Computed values

1. tetragonal TiCoGa5 in P4/mmm, no. 123: r2SCAN+rVV10 mean atomic volume 15 Å³/atom
2. cubic cesium hexachlorotitanate (Cs2TiCl6) in Fm-3m, no. 225: r2SCAN+rVV10 mean atomic volume 29 Å³/atom [expt.: volume = 29.64 Å³/atom (diffraction)]
3. rhombohedral CsNdTe2 in R-3m, no. 166: r2SCAN+rVV10 mean atomic volume 41 Å³/atom [expt.: volume = 40.78 Å³/atom (diffraction)]
4. cubic NbOs in Pm-3m, no. 221: r²SCAN mean atomic volume 16 Å³/atom
5. Sc4C2I5 in C2/m: r2SCAN+rVV10 mean atomic volume 26 Å³/atom
6. monoclinic PrCuS2 in P21/c, no. 14: r²SCAN mean atomic volume 20 Å³/atom [expt.: volume = 20.10 Å³/atom (diffraction)]
7. orthorhombic strontium uranate (SrUO4) in Pbcm, no. 57: r²SCAN mean atomic volume 15 Å³/atom
8. HfCuGeAs in P4/nmm: r2SCAN+rVV10 mean atomic volume 16 Å³/atom
9. hexagonal CeCuGe in P63/mmc, no. 194: r²SCAN mean atomic volume 21 Å³/atom [expt.: volume = 20.97 Å³/atom (diffraction)]
10. defect chalcopyrite CdGa2S4 in I-4: r2SCAN+rVV10 mean atomic volume 22 Å³/atom [expt.: volume = 22.37 Å³/atom (diffraction)]
11. tetragonal BaGeN in P4/nmm, no. 129: r²SCAN mean atomic volume 22 Å³/atom
12. monoclinic NbAl31Bi16Sb16 in C2, no. 5: r2SCAN+rVV10 mean atomic volume 31 Å³/atom
13. Ti6InBi in Pm-3: r²SCAN mean atomic volume 19 Å³/atom
14. rhombohedral BaPb2Bi2 in R-3m, no. 166: r2SCAN+rVV10 mean atomic volume 38 Å³/atom
15. orthorhombic CdAlSbS in Pca21, no. 29: r2SCAN+rVV10 mean atomic volume 27 Å³/atom
16. rhombohedral ThNbC2 in R-3m, no. 166: r²SCAN mean atomic volume 15 Å³/atom